Calculated properties

## CdGa<sub>2</sub>Te<sub>4</sub> (space group P-42m)
PET-MAD-S 1.6 (machine-learned potential) results
mean atomic volume: 32.7 Å^3/atom
experiment: CdGa2Te4 (I-4): volume = 31.32 Å³/atom (diffraction)